Simulation summary

Within PBEsol, hexagonal AsBa2BiCu2 (P-6m2) (P-6m2 order with 50% unlike pairs) is found to have a calculated bandgap of 0.00 eV.
Within SG4, ZrIrCo (Imma) (-1.5% biaxial strain in the (010) plane) is found to have a calculated bandgap of 0.00 eV.
Within HSE06, rhombohedral FeS6Sc3 (R-3) (remark: doubtful: the run may have ended in a false, metastable or unconverged electronic or spin state) is found to have a calculated bandgap of 0.00 eV.
Within B1WC, monoclinic Cd2HgTe4Zn (Cm) is found to have a calculated bandgap of 1.05 eV.
When TiAl3 (phase not stated) is measured, the band gap is 0 eV (metallic, no gap). Within PBEsol+DMFT, D022 titanium trialuminide is found to have a calculated bandgap of 0.00 eV.
Measurements on unstrained GeI2 (P-3m1) find a band gap of 2.59 eV (optical measurement). Within DSH, hexagonal germanium diiodide (P6_3mc) (on the lattice of GeAt2) is found to have a calculated bandgap of 2.89 eV.
tetragonal BaCl4Sr (P4/mmm) was studied in PBE0, where its calculated bandgap equals 7.15 eV.
C7H9NO6S (P-1) (at 1.5 GPa) was studied in rVV10, where its calculated bandgap equals 2.96 eV.